DFT results

Task: estimate the r²SCAN+rVV10 result for InGaSb4 (space group R3m, rhombohedral).
Answer: calculated smallest direct band-gap energy Eg,dir 0.43 eV

Task: estimate the HSE06 result for B8O3S6 (space group C2, monoclinic).
Answer: calculated smallest direct band-gap energy Eg,dir 3.93 eV

Q: What does r²SCAN give for TlCuFe2Se2S2 (space group Pm, monoclinic)?
A: The calculated smallest direct band-gap energy Eg,dir is 0.90 eV.

Q: What does HSE06 give for SrMnO2 (space group Cmc2_1, orthorhombic)?
A: The calculated smallest direct band-gap energy Eg,dir is 2.93 eV.

Q: What does r²SCAN give for Cu4HfO4 (space group P2/c)?
A: The calculated smallest direct band-gap energy Eg,dir is 1.62 eV.

Q: What does HSE06 give for LiLaTc2O6 (space group R3)?
A: The calculated smallest direct band-gap energy Eg,dir is 2.70 eV, the density is 6.27 g/cm3 and the energy relative to competing phases is 48 meV/atom.

Q: What does HSE06 give for ZrO2 (zirconium(IV) oxide) (space group P6_3/mmc, hexagonal)?
A: The calculated smallest direct band-gap energy Eg,dir is 2.20 eV and the calculated band gap in the presence of spin-orbit coupling is 2.01 eV.
Experiment gives ZrO2 (monoclinic, P21/c) a smallest direct gap of 5.3 eV (electron energy loss spectroscopy). Experiment gives ZrO2 (phase not stated) a band gap of 5.8 eV.

Task: estimate the r²SCAN+U result for Ni6GeO8 (space group Fm-3m, cubic).
Answer: calculated smallest direct band-gap energy Eg,dir 3.91 eV

Task: estimate the HSE06 result for HI2O5F (space group P1, triclinic).
Answer: calculated smallest direct band-gap energy Eg,dir 4.62 eV

Task: estimate the HSE06 result for BeO6 (space group I-42d, tetragonal).
Answer: calculated smallest direct band-gap energy Eg,dir 3.50 eV

Task: estimate the HSE06 result for CaSiP2 (space group I-42d).
Answer: calculated smallest direct band-gap energy Eg,dir 2.27 eV

Task: estimate the r²SCAN result for Ba2MoSnAs4 (space group P2_1/m, monoclinic).
Answer: calculated smallest direct band-gap energy Eg,dir 0.56 eV

Task: estimate the r²SCAN+U result for ZnSc2CrO6 (space group Ibca).
Answer: calculated smallest direct band-gap energy Eg,dir 0.43 eV

Q: What does HSE06+D3 give for As2O3 (arsenious oxide) (space group P2_1, monoclinic)?
A: The calculated smallest direct band-gap energy Eg,dir is 4.74 eV, the density is 4.16 g/cm3 and the energy relative to competing phases is 6 meV/atom.
In the lab, As2O3 (cubic, Fd-3m) shows a density of 3.86 g/cm³. In the lab, As2O3 (monoclinic, P21/c) shows a band gap of 4.0 eV.

Task: estimate the r²SCAN+U result for Li2NiGeO4 (space group Imma).
Answer: calculated smallest direct band-gap energy Eg,dir 3.66 eV

Task: estimate the HSE06 result for SrCa2LaNiFeNb2O12 (space group Cc, monoclinic).
Answer: calculated smallest direct band-gap energy Eg,dir 2.82 eV